* YSc₂N₃ [Immm]: PBE ΔH_f -1.80 eV per atom
* Ga₃TeSe₂ [Cm], two-dimensional structure, 2-layer: PBE0@PBE calculated VBM–CBM gap 2.54 eV
* HCdOCl(112̄0) surface [P6₃mc], film 5.5 angstroms in thickness: r2SCAN ionisation energy 7.62 eV
* α-PbO: LDA average volume per atom 18.8 Å³ per atom [experimental value: volume = 19.63 Å³/atom (78 K, diffraction)]
* WMo₂N₃(112̄0) surface [P6̄m2], film 4.3 angstroms in thickness: PBEsol density of states within about 0.2 eV of the Fermi energy 0.647 states/eV per atom
* thenardite (Na₂SO₄) [Fddd]: PBEsol average volume per atom 12.6 Å³ per atom [experimental value: volume = 12.67 Å³/atom (diffraction)]
* w-BN [P63mc], (11-20) surface, 10.2 Å film: r2SCAN ionisation energy 6.94 eV
* HfZr₂N₃(101̄0) surface [P3̄m1], film 11.1 angstroms in thickness: r2SCAN+rVV10 electron work function 3.90 eV
* Sc₄InGa₂AlN₈ [Cm]: WC harmonic mean of the directional hole effective masses 0.614 m₀, mixing enthalpy with respect to Cm Sc₄In₃AlN₈ and Cm Sc₄Ga₃AlN₈ 5.566 meV atom⁻¹
* SnHfGeSiO₈ [Pm]: PBEsol polycrystalline shear wave velocity 4.112 km/s, θ_D^el 624.6 K
* Fe₂Co, thin film exposing the (001) face, approximately 12 Å thick, {110} in cubic notation: PBEsol electron work function 4.59 eV
* zincblende MgSe, Al_Mg defect, x_Al = 6.25%: PBEsol lattice constant a 5.941 Å, mean dopant–neighbour distance over the 4 closest atoms 2.453 Å, atomic volume change ΔΩ/Ω_0 0.225 %